Calculated properties

revPBE gives LaVO4 (P21/c) a ΔHf of -2.89 eV/atom.
DFT-r2SCAN gives AlB2-type scandium diboride a ΔHf of -0.90 eV/atom. Experimentally, it has a formation enthalpy of -307 kJ/mol (AlB2 type, solution calorimetry).
vdW-DF-cx predicts that α-vanadium pentoxide (Pmmn) has a ΔHf of -2.35 eV/atom. In the lab, it shows a formation enthalpy of -1550.6 kJ/mol (298.15 K, combustion calorimetry).
RPBE predicts that Mn3Ta2O8 (I4_1/a) has a ΔHf of -2.08 eV/atom.
OFR2 predicts that PdH (Fm-3m) has a ΔHf of -0.08 eV/atom.
HSE06, corrected for spin-orbit coupling gives Al2W3O12 (aluminum tungstate) (Pbcn) a ΔHf of -2.43 eV/atom.
BEEF-vdW, with its ensemble's spread gives CdI2-type cobalt(II) bromide a ΔHf of -0.36 eV/atom. Experimentally, it has a formation enthalpy of -55.5 kcal/mol, or -0.802 eV/atom (298 K).
DFT-r2SCAN gives C15 HfZn2 a ΔHf of -0.29 eV/atom.
vdW-DF2 predicts that Ni2NbAl (Fm-3m) has a ΔHf of -0.44 eV/atom.
revTPSS gives cubic nickel diselenide a ΔHf of -0.23 eV/atom. As measured, it has a formation enthalpy of -115.5 kJ/mol, or -0.399 eV/atom (298.15 K, direct reaction calorimetry).
revPBE gives Na2Ti2Sb2O (I4/mmm) a ΔHf of -1.04 eV/atom.
LAK gives CaCu5-type LaNi5 (P6/mmm) a ΔHf of -0.15 eV/atom. Experimentally, it has a formation enthalpy of -161.4 kJ/mol, or -0.2788 eV/atom (298 K, Al solution calorimetry).
r²SCAN+D3 gives Y5Pb3 (P6_3/mcm) a ΔHf of -0.76 eV/atom. In experiments on Y5Pb3 (P63/mcm), the formation enthalpy is -518.4 kJ/mol (high-temperature direct synthesis calorimetry).
BLYP predicts that α-yttrium trialuminide has a ΔHf of -0.47 eV/atom. Experimentally, it has a formation enthalpy of -186 kJ/mol (give or take 0.019, at 298 K, by high-temperature Calvet calorimetry).
SCAN gives SrMn2As2 (P-3m1) a ΔHf of -0.85 eV/atom.
r²SCAN, corrected for spin-orbit coupling gives MoSi2-type OsAl2 a ΔHf of -0.61 eV/atom.
r²SCANh predicts that LaCuOS (lanthanum copper oxysulfide) (P4/nmm) has a ΔHf of -2.33 eV/atom.
DFT (LDA) gives LaIn3 (Pm-3m) a ΔHf of -0.53 eV/atom. Measurements on it find a formation enthalpy of -209 kJ/mol (AuCu3 type, 298 K, calorimetry).
vdW-DF3-opt2 predicts that Heusler Pd2HfAl (Fm-3m) has a ΔHf of -0.83 eV/atom.
B3LYP predicts that alpha-niobium dioxide (I4_1/a) has a ΔHf of -2.85 eV/atom. As measured, it has a formation enthalpy of -796.2 kJ/mol (298 K).
r²SCAN+rVV10 gives orthorhombic iron diselenide a ΔHf of -0.34 eV/atom. Measurements on it find a formation enthalpy of -0.37553 eV/atom (298 K).
AM05 gives WTe2 (Pmn21) (remark: it relaxed far from the starting structure) a ΔHf of -0.11 eV/atom. When it is measured, the formation enthalpy is -38 kJ/mol (single crystal, 298.15 K, fluorine combustion calorimetry).
DFT-PBEsol gives orthorhombic lithium thiogallate a ΔHf of -1.03 eV/atom.
revPBE gives Re2Al (I4/mmm) a ΔHf of -0.24 eV/atom.